crystal & space group & theory & remark & theoretical band gap [eV] & experimental value \\
\hline
cubic sodium tungstate & - & DD-RSH-CAM with spin-orbit coupling & - & 9.05 & - \\
kyawthuite (BiSbO4) & C2/c & DD-r2SCANH with spin-orbit coupling & - & 4.84 & - \\
Mg$_{2}$CdO$_{3}$ & P$\bar{3}$m1 & r2SCAN+rVV10 & - & 2.75 & - \\
BaGe2O5 & Cmce & G0W0 with spin-orbit coupling & - & 4.63 & - \\
BaZn2As2 & Pnma & HSE06+D3 & - & 0.71 & BaZn2As2 (tetragonal ThCr2Si2-type (beta), I4/mmm): band gap = 0.23 eV (ceramic, four-probe dc conductivity) \\
RbIF$_{4}$ & I4/mcm & r2SCAN+rVV10 & - & 3.49 & - \\
BeAl2SiN4 & I-42m & DD-r2SCANH & - & 5.71 & - \\
DyAgSe$_{2}$ & P2$_{1}$2$_{1}$2$_{1}$ & r2SCANh & 4f levels left out & 2.11 & - \\
K$_{2}$ZrTeO$_{6}$ & Fm$\bar{3}$m & DD-r2SCANH with spin-orbit coupling & - & 5.46 & - \\
ordered Mg$_{0.4}$Cd$_{0.2}$Zn$_{0.4}$Se & Imm2 & HSE06 hybrid DFT & - & 2.41 & - \\
Zr$_{8}$O$_{3}$N & C2/m & r2SCAN meta-GGA & - & 0.00 & - \\
In$_{3}$AsSe$_{3}$ & Cm & HSE06 hybrid DFT & - & 0.91 & - \\